Calculated properties

When TaC (Fm-3m) is measured, the volume is 11.04 Å³/atom (diffraction). TaC (tantalum monocarbide) [P63/mmc] (started as NiAs type) was studied in r²SCAN+rVV10, where its V/N equals 11.6 Å3/atom.
GeSi2N4 [Pm] (-2.25% biaxial strain in the (010) plane) was studied in DFT-PBE (remark: doubtful), where its elastic strain energy equals 17.76 meV/atom.
Within DFT-HSE06, ordered ScIn0.5Ga0.5Se3 [R3] (+3% biaxial strain in the (0001) plane) is found to have a computed Eg^dir of 1.405 eV.
MoSeTe [P63mc] was studied in DFT (LDA) (remark: doubtful: it includes the strain energy of another functional's geometry), where its formation energy from the elements equals -0.50 eV atom⁻¹.
InAl7N8 [P3m1] (-1% biaxial strain in the (10-10) plane) was studied in DFT-PBEsol, where its lattice constant c equals 20.24 Å, its density ρ equals 3.959 g/cm³, its average nearest-neighbor distance equals 1.895 Å, its minimum first-shell distance around In equals 2.044 Å, its maximum distance from In to its first-shell neighbors equals 2.177 Å and its strain component in the direction normal to (10-10) equals 0.688 %.
Within DFT (LDA), ZrSeTe [R3m] is found to have an average Fermi velocity of 2.267 10⁵ m/s.
NiTa3Si4 [Pm] (-3% biaxial strain in the (001) plane) was studied in PET-OMAD-S (machine-learned potential), where its V/N equals 14.2 Å3/atom.
YLuF6 [P2/m] was studied in DFT-PBEsol (remark: doubtful), where its computed band-gap energy equals 6.83 eV.